Simulation summary

MACE-MPA-0 (machine-learned potential) gives rhombohedral AlCl12K4Ta (space group R-3m, rhombohedral) (+0.8% biaxial strain in the (10-10) plane) (remark: doubtful: it relaxed to a cell whose proportions differ from the given one's by over 8%) a strain-induced change in total energy of 0.166 meV atom⁻¹ and an average in-plane stress (tensile positive) of 0.104 GPa. MACE-MPA-0 (machine-learned potential) predicts that ZrRuSi (space group P-62m) has an average volume per atom of 16 Å^3/atom. In the lab, it shows a volume of 15.78 Å³/atom (diffraction). DFT (r2SCAN) predicts that trigonal ordered In0.25Ga0.75N (space group P3m1, trigonal) (on the lattice of InAl3N4) has an orientationally averaged effective hole mass (harmonic average) of 0.550 m_0. PBE+U gives tetragonal O7RuSr3V (space group I4mm, tetragonal) a formation energy per atom of -2.7 eV/atom. DFT-PBE predicts that ZB AsGa (+1.5% uniaxial strain along [110]) has a strain-induced change in total energy of 1.584 meV atom⁻¹ and a uniaxial tensile stress (negative in compression) of 1.469 GPa. HSE06@PBE predicts that AlBN2 (space group Pm) (+2.4% biaxial strain in the (001) plane) has a calculated Eg of 2.9 eV. DFT-PBE predicts that monoclinic ordered HfTa0.5Nb0.5C2 (space group P2/m, monoclinic) has an average volume per atom of 12 Å^3/atom. DFT (r2SCAN) gives hexagonal NZr (space group P6_3/mmc, hexagonal) (remark: doubtful) a ⟨vF⟩ of 4.638 10⁵ m/s. PBE+D3 predicts that rhombohedral GeN2Zn (space group R-3m, rhombohedral) has a calculated Eg of 0.8 eV. Measurements on GeN2Zn (Pna21) find a band gap of 3.3 eV (approximate value). DFT-PBEsol predicts that tetragonal ordered MgSe0.8Te0.2 (space group I-4m2, tetragonal) has a formation energy per atom of -1.1 eV/atom. DFT-PBEsol gives a two-dimensional crystal of BrGe2P (+2% biaxial strain in its plane) a valence band maximum below the vacuum level of 5.5 eV. DFT-PBEsol gives trigonal Ga3N2P (space group P3m1, trigonal) (-2% biaxial strain in the (0001) plane) an average volume per atom of 14 Å^3/atom.